{"formula": "Zn3SSe2", "sg": "I-4m2, tetragonal", "case": "(001) plane strained biaxially by +0.8%", "xc": "B3LYP", "computed lowest direct bandgap [eV]": 2.869}
{"formula": "NiAs-type titanium monosulfide", "case": "(10-10) plane strained biaxially by -1.6%", "xc": "HSE06", "computed band gap [eV]": 0.00}
{"formula": "Cd2GeSe4", "sg": "I-4", "xc": "SCAN", "computed band gap [eV]": 1.35}
{"formula": "titanium tantalum germanide (Ti2TaGe)", "sg": "Fm-3m, cubic", "xc": "MACE-MPA-0 (machine-learned potential)", "V/N [Å³/atom]": 15.6}
{"formula": "aluminum gallium phosphide (Al2GaP3)", "sg": "P3m1, trigonal", "xc": "r2SCAN+D3(BJ)", "V/N [Å³/atom]": 20.2}
{"formula": "molybdenum gallium carbide (Mo2GaC)", "sg": "R3m, rhombohedral", "xc": "PBEsol", "formation energy per atom [eV atom⁻¹]": -0.19}
{"formula": "Sc-Ni-Pb compound ScNi4Pb", "sg": "Cmmm, orthorhombic", "xc": "LDA", "frequency of the lowest Γ-point optical mode (negative values denote imaginary frequencies) [1/cm]": -55.40}
{"formula": "LaTi2Ir2", "sg": "I4/mmm", "xc": "r2SCAN", "ρ × λ parallel to the c axis [10⁻¹⁶ Ω m²]": 19.85}
{"formula": "Mn-In compound MnIn12", "sg": "Im-3, cubic", "xc": "PBEsol", "net magnetization [μB per atom]": 0.26}
{"formula": "Al2Ga2Ca2Se7S", "sg": "Pm, monoclinic", "xc": "HSE06", "formation energy per atom [eV atom⁻¹]": -1.21}
{"formula": "lithium thallium gallium telluride (Li2TlGaTe4)", "sg": "I-4, tetragonal", "xc": "r2SCAN", "D_calc [g/cc]": 5.138, "average nearest-neighbor distance [Å]": 2.695, "lattice parameter a [Å]": 6.441, "lattice parameter c [Å]": 12.44, "mean distance between the tellurium site and the 4 closest atoms [Å]": 2.760}
{"formula": "radium gold indium oxide (Ra2AuInO4)", "sg": "P4/mmm, tetragonal", "case": "(110) plane strained biaxially by +0.75%", "xc": "LDA", "computed lowest direct bandgap [eV]": 1.076}
{"formula": "silver strontium phosphide (Ag4SrP2)", "sg": "R-3m, rhombohedral", "xc": "r2SCAN+SOC", "average DOS within approximately ±0.2 eV of the Fermi level [states/eV per atom]": 0.070}
{"formula": "Ag2CaSiS4", "sg": "I-42m, tetragonal", "xc": "r2SCAN", "orientationally averaged effective hole mass (harmonic average) [mₑ]": 0.675}
{"formula": "potassium bismuth fluoride (K3BiF6)", "sg": "R3, rhombohedral", "xc": "HSE06+BSE", "ground-state direct-exciton binding energy [eV]": 2.119, "first bright exciton energy E_X [eV]": 4.163, "refractive index n at 589 nm with electron-hole interaction": 1.617}
{"formula": "magnesium niobium sulfide (Mg2Nb2S7)", "sg": "C2/m, monoclinic", "xc": "SevenNet-0 (machine-learned potential)", "Voigt–Reuss–Hill shear modulus [GPa]": 12.84, "aggregate Young's modulus Y (VRH) [GPa]": 34.85, "ν_VRH": 0.357, "longitudinal sound velocity v_l (polycrystalline) [km s⁻¹]": 4.580, "polycrystalline shear wave velocity [km s⁻¹]": 2.158, "Debye temperature from elastic constants [K]": 246.9}
{"formula": "calcium cadmium oxide (Ca2CdO3)", "sg": "Immm, orthorhombic", "xc": "PBEsol", "effective mass of electrons [mₑ]": 0.33}
{"formula": "HgCd2S2Se", "sg": "P1, triclinic", "xc": "HSE06+D3(BJ)", "formation energy per atom [eV atom⁻¹]": -0.57}
{"formula": "GaSc3AlN5", "sg": "P1", "xc": "HSE06", "formation energy per atom [eV atom⁻¹]": -1.39}
{"formula": "MgScPt", "sg": "Cmcm", "xc": "PBEsol", "ρ(300 K) [μΩ cm]": 21.8}
{"formula": "BeTe", "sg": "F-43m", "xc": "r2SCAN+D3(BJ)-ATM", "maximum zone-centre vibrational frequency of the computational cell [1/cm]": 546.1}
{"formula": "V2CN", "sg": "P-6m2, hexagonal", "xc": "r2SCAN", "average DOS within approximately ±0.2 eV of the Fermi level [states/eV per atom]": 0.549, "average Fermi velocity [10⁵ m/s]": 4.200}
{"formula": "Li3NaCl3Br", "sg": "Pm-3m, cubic", "xc": "MACE-MPA-0+D3(BJ) (machine-learned potential)", "formation energy per atom [eV atom⁻¹]": -1.96}
{"formula": "Cd3HgZn2TeSe5", "sg": "Cm", "xc": "HSE06", "maximum zone-centre vibrational frequency of the computational cell [1/cm]": 206.4, "mixing energy relative to Cd3HgZn2Te6 and Cd3HgZn2Se6 in the Cm structure [meV/atom]": 8.227}
{"formula": "NaCd2InSe2S2", "sg": "Fmm2", "xc": "LDA", "effective mass of electrons [mₑ]": 0.13}
{"formula": "ruthenium silicide (Ru2Si)", "sg": "Fm-3m, cubic", "xc": "rev-vdW-DF2", "V/N [Å³/atom]": 14.8}
{"formula": "ordered InP0.8As0.2", "sg": "Imm2, orthorhombic", "xc": "PET-OMAD-S (machine-learned potential)", "Debye temperature from elastic constants [K]": 277.9}
{"formula": "strontium tin fluoride (SrSnF6)", "sg": "R-3m, rhombohedral", "xc": "PBEsol+U", "ε_s": 17.9}
{"formula": "AlGa2B3N2As4", "sg": "Cm, monoclinic", "xc": "PBEsol", "formation energy per atom [eV atom⁻¹]": -0.12}
{"formula": "CsCl-type iron monoaluminide", "xc": "AM05", "V/N [Å³/atom]": 11.5, "experiment": "volume = 12.32 Å³/atom (diffraction)"}
{"formula": "magnesium lanthanum ruthenium germanide (MgLaRu2Ge2)", "sg": "P4mm, tetragonal", "xc": "r2SCAN+rVV10", "formation energy per atom [eV atom⁻¹]": -0.57}
{"formula": "ordered Nb0.5Ta0.5", "sg": "Cmmm, orthorhombic", "xc": "PBEsol", "electron-phonon coupling strength λ": 1.100, "electron mean free path at 300 K [nm]": 3.036, "experiment": "NbTa (alloy, Im-3m): electron–phonon coupling constant = 0.78 (by McMillan's formula, from measured Tc and Debye temperature)"}